## ZnSnS2 (Pnma)
DFT (r2SCAN) results
remark: without LO-TO splitting
highest phonon wavenumber at q = 0 (without LO–TO splitting): 343 cm-1

## rhombohedral sodium metaniobate (R3c, No. 161)
r²SCAN+rVV10 results
remark: without LO-TO splitting
highest phonon wavenumber at q = 0 (without LO–TO splitting): 921 cm-1

## Rb₅Lu₃F₁₄ (P4/mnc, No. 128)
DFT (r2SCAN) results
remark: without LO-TO splitting
highest phonon wavenumber at q = 0 (without LO–TO splitting): 547 cm-1

## RuOsGe₃ (Pnc2, No. 30)
r²SCAN+rVV10 results
remark: without LO-TO splitting
highest phonon wavenumber at q = 0 (without LO–TO splitting): 328 cm-1

## VSbO₄ (vanadium antimonate) (I4₁/a, No. 88)
DFT (r2SCAN) results
remark: without LO-TO splitting
highest phonon wavenumber at q = 0 (without LO–TO splitting): 782 cm-1

## LiAlF₄ (lithium aluminum tetrafluoride) (P4/mmm, No. 123)
DFT (r2SCAN) results
remark: without LO-TO splitting
highest phonon wavenumber at q = 0 (without LO–TO splitting): 888 cm-1

## P₂SeS₂ (C2, No. 5)
r²SCAN+rVV10 results
remark: without LO-TO splitting
highest phonon wavenumber at q = 0 (without LO–TO splitting): 485 cm-1

## Rb2WO4 (Fddd)
DFT (r2SCAN) results
remark: without LO-TO splitting
highest phonon wavenumber at q = 0 (without LO–TO splitting): 937 cm-1

## CaMgZr₂N₄ (R3̄m, No. 166)
DFT (PBEsol) results
remark: without LO-TO splitting
highest phonon wavenumber at q = 0 (without LO–TO splitting): 631 cm-1

## RbK₂Ba₃P₃ (Amm2, No. 38)
r²SCAN+rVV10 results
remark: without LO-TO splitting
highest phonon wavenumber at q = 0 (without LO–TO splitting): 240 cm-1

## LiSbF₆ (lithium antimony hexafluoride) (R3̄, No. 148)
DFT (r2SCAN) results
remark: without LO-TO splitting
highest phonon wavenumber at q = 0 (without LO–TO splitting): 644 cm-1

## LiClO₄ (lithium perchlorate) (Pnma, No. 62)
DFT (r2SCAN) results
remark: without LO-TO splitting
highest phonon wavenumber at q = 0 (without LO–TO splitting): 1202 cm-1

## Ba₂LuBiO₆ (Fm3̄m, No. 225)
DFT (r2SCAN) results
remark: without LO-TO splitting
highest phonon wavenumber at q = 0 (without LO–TO splitting): 706 cm-1

## HgMo3Te2Se4 (P-6m2)
r²SCAN+rVV10 results
remark: without LO-TO splitting
highest phonon wavenumber at q = 0 (without LO–TO splitting): 346 cm-1

## BaC₄O₄ (barium squarate) (I4/mcm, No. 140)
hybrid DFT (HSE06) results
remark: without LO-TO splitting
highest phonon wavenumber at q = 0 (without LO–TO splitting): 1871 cm-1

## BaGeP₂S₆ (Pc, No. 7)
r²SCAN+rVV10 results
remark: without LO-TO splitting
highest phonon wavenumber at q = 0 (without LO–TO splitting): 634 cm-1

## BaZn₂O₃ (Cmc2₁, No. 36)
DFT (r2SCAN) results
remark: without LO-TO splitting
highest phonon wavenumber at q = 0 (without LO–TO splitting): 580 cm-1

## PbSnO₃ (lead metastannate) (R3c, No. 161)
DFT (PBEsol) results
remark: without LO-TO splitting
highest phonon wavenumber at q = 0 (without LO–TO splitting): 708 cm-1

## Li₂HF (P3m1, No. 156)
DFT (r2SCAN) results
remark: without LO-TO splitting
highest phonon wavenumber at q = 0 (without LO–TO splitting): 1105 cm-1

## BiSeI (Pmmn)
r²SCAN+rVV10 results
remark: without LO-TO splitting
highest phonon wavenumber at q = 0 (without LO–TO splitting): 148 cm-1
expt.: BiSeI (Pnma): highest zone-centre phonon = 181 cm⁻¹ (film, Raman)

## ScBrF2 (P4/mmm)
DFT (r2SCAN) results
remark: without LO-TO splitting
highest phonon wavenumber at q = 0 (without LO–TO splitting): 454 cm-1

## Lu₃GaZr₂F₂₀ (P1, No. 1)
DFT (r2SCAN) results
remark: without LO-TO splitting
highest phonon wavenumber at q = 0 (without LO–TO splitting): 650 cm-1

## BiPaO4 (P4/mmm)
DFT (r2SCAN) results
remark: without LO-TO splitting
highest phonon wavenumber at q = 0 (without LO–TO splitting): 584 cm-1

## TlPdPS₄ (I4/mcm, No. 140)
r²SCAN+rVV10 results
remark: without LO-TO splitting
highest phonon wavenumber at q = 0 (without LO–TO splitting): 578 cm-1

## ZnPt(CN)4 (Cccm)
DFT (r2SCAN) results
remark: without LO-TO splitting
highest phonon wavenumber at q = 0 (without LO–TO splitting): 2281 cm-1

## Na₃VS₄ (sodium tetrathiovanadate) (I4̄3m, No. 217)
r²SCAN+rVV10 results
remark: without LO-TO splitting
highest phonon wavenumber at q = 0 (without LO–TO splitting): 456 cm-1

## RbN₃ (rubidium azide) (C2/m, No. 12)
DFT (r2SCAN) results
remark: without LO-TO splitting
highest phonon wavenumber at q = 0 (without LO–TO splitting): 2126 cm-1
expt.: RbN3 (I4/mcm): highest zone-centre phonon = 2008 cm⁻¹ (infrared)

## Cs2AgScF6 (Fm-3m)
DFT (r2SCAN) results
remark: without LO-TO splitting
highest phonon wavenumber at q = 0 (without LO–TO splitting): 506 cm-1

## scheelite thorium orthogermanate
DFT (r2SCAN) results
remark: without LO-TO splitting
highest phonon wavenumber at q = 0 (without LO–TO splitting): 774 cm-1

## Ra₂SrF₆ (Immm, No. 71)
hybrid DFT (HSE06) results
remark: without LO-TO splitting
highest phonon wavenumber at q = 0 (without LO–TO splitting): 305 cm-1

## Bi₂O₂S (bismuth oxysulphide) (Pnnm, No. 58)
r²SCAN+D4 results
remark: without LO-TO splitting
highest phonon wavenumber at q = 0 (without LO–TO splitting): 548 cm-1

## ScI₃Cl₂ (C2/c, No. 15)
r²SCAN+rVV10 results
remark: without LO-TO splitting
highest phonon wavenumber at q = 0 (without LO–TO splitting): 330 cm-1